DFT results

| compound | symmetry | system | method | result | experiment |
|---|---|---|---|---|---|
| CuAlS$_{2}$ (copper aluminum sulfide) | P6$_{3}$/mmc | lattice parameters set to CuGaS$_{2}$ values | GGA-PBEsol | calculated direct gap E$_{g}$,dir 1.560 eV | unstrained CuAlS2 (I-42d): band gap 3.5 eV (optical absorption and thermoreflectance) |
| Cd$_{2}$In$_{2}$O$_{5}$ | - | sheet | GGA-PBEsol | E$_{vac}$ − E$_{VBM}$ 7.7 eV | - |